First-principles data

Crystal, Space group, System, Functional, Remark, Result, observed
LiBH4, No. 62, -, HSE06+D3, -, computed least direct gap 8.20 eV, -
Eu, No. 229, -, BLYP, -, isotropic shear modulus 7.92 GPa; isotropic Young's modulus 19.8 GPa; isotropic Poisson's ratio 0.249; elastic constant C11 16.6 GPa; elastic constant C12 11.4 GPa; elastic constant C13 11.4 GPa, "Eu (bcc, Im-3m): shear modulus 7.9 GPa (300 K), Young's modulus 18.2 GPa, Poisson's ratio 0.152"
NiLiPO4, No. 62, -, revPBE, without LO-TO splitting, top optical phonon 1059 cm-1, -
beta-MnS, F-43m, -, HSEsol, in its own antiferromagnetic order, net moment 0.00 μB/atom, -
hexagonal perovskite Nb4Ba5O15, -, -, r2SCANh, -, computed least direct gap 4.07 eV, "smallest direct gap 3.9 eV (powder, diffuse reflectance)"
Zn2Ca, No. 74, -, PBE0, -, energy of formation -0.26 eV/atom, formation enthalpy -22.5 kcal/mol (298 K)
ZrSrO3, No. 62, -, HSE06, -, lattice constant c 5.780 Å, "a = 5.821, b = 8.208, c = 5.801 Å (orthorhombic perovskite, Pnma setting, powder XRD, on the paper's own axes)"
ilmenite BiNaO3, -, on the r2SCAN structure, QSGW with the vertex, -, computed least direct gap 3.71 eV, -
double perovskite WMgBa2O6, No. 225, -, BLYP, -, energy of formation -2.87 eV/atom, -
cubic CaZrO3, Pm-3m, -, HSE06+D3, -, energy of formation -3.31 eV/atom, CaZrO3 (Pnma): formation enthalpy -1766.9 kJ/mol (298 K)
hematite (Fe2O3), -, -, vdW-DF-cx, -, lattice constant a 4.952 Å; lattice constant c 13.675 Å, "a = 5.033, c = 13.749 Å (rhombohedral)"
AuSe, No. 12, -, rVV10, -, lattice constant a 8.157 Å; lattice constant b 3.798 Å; lattice constant c 6.609 Å; cell angle β 107.23 degrees, "a = 8.355, b = 3.663, c = 6.262 Å (X-ray diffraction, on the paper's own axes)"
paramelaconite (Cu4O3), -, -, r2SCANh, -, lattice constant a 5.787 Å; lattice constant c 9.849 Å, "a = 5.84, c = 9.93 Å (paramelaconite, tetragonal)"
AgIO3, Pca21, -, vdW-DF-cx, -, computed least direct gap 2.21 eV, band gap 3.4 eV (approximate value)
FeGa3, P42/mnm, -, HSEsol, -, computed band gap 0.88 eV, -
Ru2Gd, No. 194, -, LAK, -, energy of formation -0.30 eV/atom, "formation enthalpy -65.1 kJ/mol (powder, direct synthesis calorimetry)"
cubic perovskite ZrBaO3, -, on the r2SCAN structure, RPA, from hcp Zr, energy of formation -3.59 eV/atom, "formation enthalpy -423.2 kcal/mol, or -3.67 eV/atom (298 K)"
anglesite (PbSO4), No. 62, -, r2SCAN, -, volume 13.3 Å³/atom, -
Li2MoO3(TeO3), P21/c, -, r2SCAN0, -, computed band gap 5.35 eV, -
Ga2Ru, No. 70, -, PBE, -, energy of formation -0.39 eV/atom, "formation enthalpy -123 kJ/mol (give or take 0.017, by direct synthesis calorimetry)"
cubic Mg2Ge, -, on the r2SCAN structure, r2SCAN with independent particles and G0W0's gap, -, electronic permittivity 12.5, electronic permittivity 13.9
TiB, No. 62, -, r2SCAN0, -, lattice constant a 6.065 Å; lattice constant b 3.030 Å; lattice constant c 4.533 Å, "a = 6.14, b = 3.06, c = 4.57 Å (polycrystal, Debye-Scherrer X-ray powder diffraction, on the paper's own axes)"
GdAg2, I4/mmm, -, r2SCANh, -, lattice constant a 3.758 Å; lattice constant c 9.267 Å, "a = 3.743, c = 9.352 Å (diffraction)"
fluorite CdF2, -, -, BLYP, -, longitudinal speed of sound 4.55 km/s; transverse speed of sound 2.06 km/s; Debye temperature 275 K, "longitudinal speed of sound 4.829 km/s (fluorite, 295 K, Hill average of single-crystal constants, ultrasonic pulse), transverse speed of sound 2.274 km/s (fluorite, 295 K, Hill average of single-crystal constants, ultrasonic pulse), Debye temperature 337 K (fluorite, from elastic constants)"